Computed values

Within DFT (r2SCAN), Ca2PtGe in Amm2 is found to have an average volume per atom of 24.9 Å³ per atom.

MoNi3P2 in Pmc21 was studied in DFT (r2SCAN), where its average volume per atom equals 11.6 Å³ per atom.

SrLa2Mn3O9 in P-3m1 was studied in r2SCAN+U, where its average volume per atom equals 11.6 Å³ per atom.

Within DFT (r2SCAN), V6Mo3Mn in P21/m is found to have an average volume per atom of 13.8 Å³ per atom.

Ba2MgAu3Al4 in P-4m2 was studied in DFT (r2SCAN), where its average volume per atom equals 23.4 Å³ per atom.

Within r2SCAN+rVV10, CsHo2Ag3Te5 in Cmcm is found to have an average volume per atom of 30.6 Å³ per atom. As measured, CsHo2Ag3Te5 (Cmcm) has a volume of 30.92 Å³/atom (293 K, diffraction).

Within DFT (r2SCAN), Y3Ni2Rh7 in R-3m is found to have an average volume per atom of 16.5 Å³ per atom.

Within r2SCAN+rVV10, Cs3TbEr2Se6 in C2/m is found to have an average volume per atom of 31.5 Å³ per atom.

SrMg2Ni9 in R-3m was studied in DFT (r2SCAN), where its average volume per atom equals 13.4 Å³ per atom.

Within DFT (r2SCAN), MnFeRu2 in Imm2 is found to have an average volume per atom of 13.2 Å³ per atom.

Within DFT (r2SCAN), Ti6MoCo in I4/mmm is found to have an average volume per atom of 16.0 Å³ per atom.

Within DFT (r2SCAN), Ti6MoCo5 in Cmmm is found to have an average volume per atom of 13.7 Å³ per atom.

HfTi3Al3 in P63/m was studied in DFT (r2SCAN), where its average volume per atom equals 17.0 Å³ per atom.

Within DFT (r2SCAN), Sr3Ni4As4 in Immm is found to have an average volume per atom of 19.4 Å³ per atom.

Within DFT (r2SCAN), Ti6CuAl5 in Cmmm is found to have an average volume per atom of 15.9 Å³ per atom.

Sr2SiSe4 in P21/m was studied in r2SCAN+rVV10, where its average volume per atom equals 27.5 Å³ per atom.